Calculated properties

Task: estimate the HSE03 result for rhombohedral NaAsSe2 (R-3m, no. 166) (in the AgAsSe2 lattice).
Answer: calculated minimum vertical band gap 1.632 eV
When unstrained NaAsSe2 (Pc) is measured, the band gap is 1.75 eV (powder, optical absorption edge).

Task: estimate the r2SCAN result for tetragonal Sb2AlAs3 (I-4m2, no. 119).
Answer: ρ 4.825 g/cc, mean nearest-neighbour distance 2.613 Å, a 4.026 Å, lattice constant c 21.03 Å and average of the 4 shortest interatomic distances from the Sb site 2.789 Å

Task: estimate the PBE result for tetragonal RuPdGeSi (P4mm, no. 99).
Answer: ρ 8.868 g/cc, mean nearest-neighbour distance 2.570 Å, a 2.958 Å, lattice constant c 6.596 Å and average of the 13 shortest interatomic distances from the Pd site 2.819 Å

Task: estimate the PBE result for ZrWGe2 (P-6m2).
Answer: cell volume per atom 19 A^3/atom